First-principles data

C6FI2N3O6 (C2), +2% uniaxial strain along [001], other dimensions held | N12 | calculated energy band gap 1.98 eV
ZnAl4As4S (R3m, no. 160), -3.6% biaxial strain parallel to (0001) | GW (G₀W₀@r2SCAN) | calculated minimum direct energy gap 2.413 eV
MgC2 (magnesium acetylide) (P42/mnm, no. 136), +1.5% biaxial strain parallel to (100) | GGA-PBEsol | conduction-band effective mass 0.43 m0
C4H4TlI3N2 (P-1, no. 2) | r2SCAN+D3(BJ) | atomic volume 20.7 Å^3/atom
LiBiO2 (P4/nmm, no. 129) | RPA@r2SCAN | formation energy -1.55 eV atom⁻¹
Pb2TiO4 (I4/mmm, no. 139) | AM05 | direction-averaged hole mass mh (harmonic mean) 0.408 m0
MnP-type tungsten phosphide (Pnma, no. 62) | HSE06 | atomic volume 14.3 Å^3/atom; vs lab value: volume = 14.39 Å³/atom (diffraction)
Ga2Al2NP3 (Cm) | GGA-PBEsol | G_Hill 56.68 GPa | VRH-averaged elastic modulus E 143.3 GPa | Hill-averaged Poisson ratio 0.264 | empirical Vickers hardness estimate 8.558 GPa | polycrystalline longitudinal sound velocity 7.026 km/s